DFT results

- rock-salt VC (space group Fm-3m), at 12 GPa: PBE calculated Eg 0.00 eV [expt.: VC (NaCl type, Fm-3m) at ambient pressure: band gap 0 eV (a metal, no gap)]
- xanthoconite (silver thioarsenite): r²SCAN calculated Eg 1.98 eV [expt.: Ag3AsS3 (R3c): band gap 2.0 eV (approximate)]
- trigonal MnCoNi (space group P3m1), +1.5% (0001) biaxial strain: LDA calculated Eg 0.00 eV
- tetragonal Li2La2Si3O10 (space group I4/mmm): mBJ calculated Eg 3.78 eV
- tetragonal RbLaRu2O6 (space group P4/mmm): optB86b-vdW calculated Eg 0.00 eV
- Al3P2As (space group P3m1): GW (G0W0@PBEsol) calculated Eg 2.01 eV
- Hf2ZrS6, 2D sheet, in-plane strain: +0.75%, biaxial: PBEsol calculated Eg 1.15 eV
- tetragonal Ba2TiSnO6 (space group P4/mmm), -0.75% (110) biaxial strain: PBEsol calculated Eg 1.85 eV
- La2NiMnS6 (space group Fm-3m): PBEsol calculated Eg 0.00 eV
- monoclinic Hg4Zn2Se3Te3 (space group Pm), +3% (100) biaxial strain: PBEsol+D3(BJ) calculated Eg 0.00 eV
- rhombohedral SnGeSTe (space group R3m), -2.4% (0001) biaxial strain: rev-vdW-DF2 calculated Eg 0.19 eV
- monoclinic CoNi2B3 (space group C2/m): PBE calculated Eg 0.00 eV
- cubic BaBrI (space group F-43m): SCAN calculated Eg 4.50 eV [expt.: BaBrI (Pnma): optical gap 5.3 eV (78 K)]
- wolframite-type MgWO4 (space group P2/c), -3% biaxial strain in the (010) plane, other dimensions held: HSE06@PBE calculated Eg 5.16 eV [expt.: unstrained MgWO4 (wolframite, P2/c): band gap 4.06 eV (direct, optical absorption)]
- brannerite-type cadmium metavanadate: revPBE calculated Eg 2.17 eV
- triclinic HfZr3O8 (space group P1), -4.5% biaxial strain parallel to (001), zero out-of-plane strain: HSE06@PBE calculated Eg 6.14 eV
- InAlO3, 2D sheet: PBEsol calculated Eg 0.72 eV
- monoclinic Rb2N2O3Se2S (space group Pm): HSE06@PBE calculated Eg 2.00 eV
- cubic barium titanate (space group Pm-3m), at the lattice parameters of SrTiO3: GW (G0W0@LDA) calculated Eg 3.23 eV [expt.: unstrained BaTiO3 (Pm-3m): band gap 3.41 eV (thermal gap from high-temperature equilibrium conductivity (above 600 C), conductivity minimum vs PO2)]
- orthorhombic Si5C3Ge2 (space group Imm2), pressure: 6 GPa: r²SCAN calculated Eg 0.00 eV
- monoclinic Zr3TiO6Se2 (space group Pm): HSE06 calculated Eg 1.95 eV
- calcite-type strontium carbonate: HSE06@PBE calculated Eg 6.58 eV
- hexagonal zinc telluride (space group P63mc), pressure: 2 GPa: HSE06@PBE calculated Eg 2.43 eV [expt.: ZnTe (F-43m) at ambient pressure: band gap 2.39 eV (2 K)]
- rhombohedral NbZr3O8 (space group R-3m), pressure: 7.5 GPa: PBE calculated Eg 0.00 eV